| Compound | Symmetry | Case | Theory | Remark | Result | observed |
|---|---|---|---|---|---|---|
| AlZnAu2Mg | P3m1, No. 156 | - | RPA@r²SCAN | - | heat of formation -0.40 eV atom⁻¹ | - |
| CGeSi4 | P3m1, No. 156 | - | PET-OMAD-S (machine-learned potential) | - | bulk elastic modulus 101 GPa | - |
| ordered Si0.5Ge0.5 | Imm2, No. 44 | -1.6% biaxial strain in the (001) plane | GW (G₀W₀@r²SCAN) | - | calculated minimum direct energy gap 1.086 eV | - |
| AgAlSTe | I212121 | - | LDA | - | direction-averaged hole mass m_h (harmonic mean) 0.417 m_e | - |
| Hg2Cd3S4Te | Imm2, No. 44 | +3% biaxial strain in the (100) plane, other dimensions held | r²SCAN | - | average nearest-neighbour interatomic distance 2.634 Å; min. Hg–1NN distance 2.618 Å; largest Hg–ligand distance in the first coordination shell 2.845 Å | - |
| ilmenite CdSnO3 | R-3 | - | r²SCAN | - | average volume per atom 13.1 Å³/atom | - |
| cubic ZrCaO3 | - | - | LDA | - | average volume per atom 13.4 Å³/atom | volume = 12.99 Å³/atom (diffraction) |
| MoNbTa2P4 | P3m1, No. 156 | - | vdW-DF3-opt1 | - | average volume per atom 15.4 Å³/atom | - |
| Al2NiRu | Cmmm, No. 65 | - | vdW-DF2 | - | density of states N(E) averaged over approximately E_F ± 0.2 eV 0.238 states/eV per atom | - |
| Al2O3 | R3m, No. 160 | -1.2% biaxial strain in the (10-10) plane | r²SCAN | - | calculated VBM–CBM gap 5.17 eV | unstrained Al2O3 (α, R-3c): band gap = 8.8 eV (300 K) |
| ordered Al0.5In0.5O | I4mm, No. 107 | -2% uniaxial strain along [110] | r²SCAN | - | frequency of the lowest Γ-point optical mode (negative values denote imaginary frequencies) 204.9 1/cm; average high-frequency dielectric constant 4.507; static refractive index n(0) averaged over directions 2.123 | - |
| Li4Cs4PoTe3 | I4mm, No. 107 | - | HSE06 | - | calculated minimum direct energy gap 2.901 eV | - |
| In2CuAgTe4 | I-4, No. 82 | - | PET-OMat-S+D3(BJ) (machine-learned potential) | - | frequency of the lowest Γ-point optical mode (negative values denote imaginary frequencies) 30.82 1/cm | - |
| Ga3AlAs2Sb2 | C2, No. 5 | - | WC | doubtful: it includes the strain energy of another functional's geometry | heat of formation -0.23 eV atom⁻¹ | - |
| Li2K2SeTe | P4mm, No. 99 | - | PBEsol | - | heat of formation -1.13 eV atom⁻¹ | - |
| ordered GaTe0.5S0.5 | P6_3mc, No. 186 | +2.4% biaxial strain in the (0001) plane, other dimensions held | LDA | - | calculated VBM–CBM gap 0.55 eV | - |